Simulation summary

Calculations on La2SeO6 (space group C2/c) with MACE-MPA-0+D3(BJ) (machine-learned potential) yield a shear modulus (Hill average) of 40.23 GPa, a Young's modulus (Hill average) of 108.2 GPa, a highest zone-centre vibration of the computed cell of 835.8 cm⁻¹, a Poisson's ratio (Hill average) of 0.345, a longitudinal speed of sound in a polycrystal of 5.399 km/s and a transverse speed of sound in a polycrystal of 2.628 km/s.
With EAM (force field), we obtain for Co5Pt4Pd (space group P4/mmm) a shear modulus (Hill average) of 66.32 GPa, a Young's modulus (Hill average) of 181.2 GPa, an elastic constant C11 of 334.2 GPa, an elastic constant C12 of 153.5 GPa, an elastic constant C13 of 201.3 GPa and an elastic constant C33 of 252.5 GPa.
Calculations on monoclinic SnSiGe2O8 (space group C2, #5) with MACE-MPA-0 (machine-learned potential) yield a shear modulus (Hill average) of 22.22 GPa, a Young's modulus (Hill average) of 45.81 GPa, a highest zone-centre vibration of the computed cell of 988.2 cm⁻¹, a Poisson's ratio (Hill average) of 0.031, a longitudinal speed of sound in a polycrystal of 3.655 km/s and a transverse speed of sound in a polycrystal of 2.543 km/s.
Calculations on orthorhombic GaAl5As3P3 (space group Pmm2, #25) with GFN1-xTB (tight binding) yield a shear modulus (Hill average) of 33.41 GPa, a Young's modulus (Hill average) of 86.19 GPa, a highest zone-centre vibration of the computed cell of 412.6 cm⁻¹, an energy of mixing from GaAl5As6 and GaAl5P6 in the Pmm2 structure of -27.28 meV/atom, a Poisson's ratio (Hill average) of 0.290 and a Vickers hardness (empirical estimate) of 5.045 GPa.
With r²SCAN, we obtain for orthorhombic ordered Sn0.5Si0.5O2 (space group Cmmm, #65) a shear modulus (Hill average) of 140.4 GPa, a Young's modulus (Hill average) of 357.0 GPa, a Poisson's ratio (Hill average) of 0.271, a longitudinal speed of sound in a polycrystal of 8.701 km/s, a transverse speed of sound in a polycrystal of 4.878 km/s and an elastic Debye temperature of 753.1 K.
With PET-OMAD-S (machine-learned potential), we obtain for monoclinic GaAl3PSb3 (space group Pm, #6) a shear modulus (Hill average) of 28.60 GPa, a Young's modulus (Hill average) of 73.33 GPa, a highest zone-centre vibration of the computed cell of 380.4 cm⁻¹, a Poisson's ratio (Hill average) of 0.282, a Vickers hardness (empirical estimate) of 4.319 GPa and a longitudinal speed of sound in a polycrystal of 4.690 km/s.
Calculations on orthorhombic PbSn3O8 (space group Cmmm, #65) with GGA-PBEsol yield a shear modulus (Hill average) of 73.87 GPa and a Young's modulus (Hill average) of 194.6 GPa.
With PET-OMat-S (machine-learned potential), we obtain for monoclinic ordered NiAl0.5In2.5 (space group P2/m, #10) a shear modulus (Hill average) of 11.49 GPa, a Young's modulus (Hill average) of 32.04 GPa and a highest zone-centre vibration of the computed cell of 205.7 cm⁻¹.
With GGA-PBEsol, we obtain for tavorite FeSO4F (space group C2/c, #15) (remark: not the ground state) a shear modulus (Hill average) of 37.37 GPa, a Young's modulus (Hill average) of 90.71 GPa, a largest spin moment on one atom of 3.837 μB, a Poisson's ratio (Hill average) of 0.214, a longitudinal speed of sound in a polycrystal of 5.525 km/s and a transverse speed of sound in a polycrystal of 3.333 km/s. In the lab, it shows an ordered moment of 4.32 μB (for Fe, 2 K, neutron powder diffraction).
Calculations on Fe4Ni (space group I4/m) with EAM (force field) yield a shear modulus (Hill average) of 84.89 GPa, a Young's modulus (Hill average) of 224.7 GPa, an elastic constant C11 of 310.9 GPa, an elastic constant C12 of 109.2 GPa, an elastic constant C13 of 201.5 GPa and an elastic constant C33 of 289.6 GPa.
Calculations on tetragonal FePdSn4 (space group I422, #97) with SevenNet-0 (machine-learned potential) yield a shear modulus (Hill average) of 12.83 GPa, a Young's modulus (Hill average) of 36.27 GPa, an elastic constant C11 of 87.85 GPa, an elastic constant C12 of 64.27 GPa, an elastic constant C13 of 56.50 GPa and an elastic constant C33 of 100.7 GPa.
With PET-OMat-S (machine-learned potential), we obtain for monoclinic Sc4AlGaN6 (space group C2/m, #12) a shear modulus (Hill average) of 128.7 GPa, a Young's modulus (Hill average) of 318.1 GPa, a highest zone-centre vibration of the computed cell of 645.2 cm⁻¹, an energy of mixing from Sc2AlN3 and Sc2GaN3 in the Immm structure of -1.338 meV/atom, a Poisson's ratio (Hill average) of 0.236 and a longitudinal speed of sound in a polycrystal of 8.987 km/s.
Calculations on orthorhombic FePtNi2 (space group Pmmm, #47) with PET-OMat-S (machine-learned potential) yield a shear modulus (Hill average) of 79.99 GPa, a Young's modulus (Hill average) of 210.1 GPa, a Poisson's ratio (Hill average) of 0.313, a longitudinal speed of sound in a polycrystal of 4.885 km/s, a transverse speed of sound in a polycrystal of 2.547 km/s and an elastic Debye temperature of 366.6 K.
With PET-OMat-S (machine-learned potential), we obtain for monoclinic ordered In0.75Ga0.25Sb (space group Pm, #6) a shear modulus (Hill average) of 19.44 GPa, a Young's modulus (Hill average) of 49.56 GPa and a highest zone-centre vibration of the computed cell of 185.0 cm⁻¹.
With PET-OMat-S (machine-learned potential), we obtain for monoclinic ordered InCl0.5I0.5 (space group C2/m, #12) a shear modulus (Hill average) of 4.98 GPa, a Young's modulus (Hill average) of 12.76 GPa, a Poisson's ratio (Hill average) of 0.281, a longitudinal speed of sound in a polycrystal of 1.896 km/s, a transverse speed of sound in a polycrystal of 1.047 km/s and an elastic Debye temperature of 105.4 K.
Calculations on tetragonal BaSrInTaO6 (space group I4/mmm, #139) with MACE-MPA-0 (machine-learned potential) yield a shear modulus (Hill average) of 73.73 GPa, a Young's modulus (Hill average) of 188.6 GPa and a highest zone-centre vibration of the computed cell of 791.9 cm⁻¹.